Calculated properties

| crystal | symmetry | system | expt. | functional | result |
|---|---|---|---|---|---|
| B$_4$P$_3$N | No. 8 | - | - | PET-OMAD-S (machine-learned potential) | bulk modulus 189 GPa |
| Al4P3N | R3m | - | - | r2SCAN meta-GGA | density 2.508 g/cm³; mean distance to the nearest neighbour 2.185 Å; lattice constant a 3.682 Å; lattice constant c 36.35 Å; mean distance from the N site to its 4 nearest neighbours 2.109 Å |
| InAl$_3$P$_4$ | No. 160 | - | - | DFT (PBEsol) | density 3.068 g/cm³; mean distance to the nearest neighbour 2.383 Å; lattice constant a 3.938 Å; lattice constant c 38.63 Å; mean distance from the P site to its 4 nearest neighbours 2.414 Å |
| β-beryllium oxide | - | +1.5% shear strain between [100] and [001] | - | r2SCAN meta-GGA | energy relative to the unstrained cell 0.695 meV/atom; shear stress 2.079 GPa |
| TaTiRh$_6$ | No. 225 | - | - | PET-OMAD-S (machine-learned potential) | shear modulus (Hill average) 142.0 GPa; Young's modulus (Hill average) 359.4 GPa; highest zone-centre vibration of the computed cell 258.8 cm⁻¹; energy of mixing from TiRh3 and TaRh3 in the Pm-3m structure -3.072 meV/atom; Poisson's ratio (Hill average) 0.265; longitudinal speed of sound in a polycrystal 5.940 km/s |
| wurtzite zinc oxide | - | -1.5% biaxial strain in the (0001) plane | unstrained ZnO (P63mc): volume = 11.90 Å³/atom (293 K, diffraction) | PET-MAD-S 1.6 (machine-learned potential) | volume 11.6 Å³/atom |
| Ti$_3$BPb | No. 221 | - | - | DFT (PBEsol) | bulk modulus 133 GPa |
| RbNaBr$_2$ | No. 123 | - | - | DFT (PBEsol) | elastic Debye temperature 163.1 K |
| ZrMoC | No. 109 | - | - | optB88-vdW | density of states within about 0.2 eV of the Fermi level 0.594 states/eV per atom |
| C15 LaPt2 | Fd-3m | - | - | PET-OMAD-S (machine-learned potential) | bulk modulus 145 GPa |
| MgZn$_2$Te$_3$ | No. 156 | on the lattice of MgCd2Te3 | - | r2SCAN meta-GGA | hole mass (harmonic mean over directions) 0.269 m_e |
| MoPd3 | I4/mmm | - | - | PET-MAD-S 1.6 (machine-learned potential) | volume 14.8 Å³/atom |
| rutile tin dioxide | - | - | - | DFT (PBE) | hole mass (harmonic mean over directions) 1.479 m_e |
| MoCo$_2$Al | No. 123 | on the lattice of NbCo2Al | - | r2SCAN meta-GGA | calculated band gap 0.00 eV |
| Nb2CAs MAX phase | P63/mmc | - | - | r2SCAN meta-GGA | volume 14.4 Å³/atom |
| hcp zinc | No. 194 | - | volume = 15.21 Å³/atom (diffraction) | DFT (PBEsol) | volume 13.9 Å³/atom |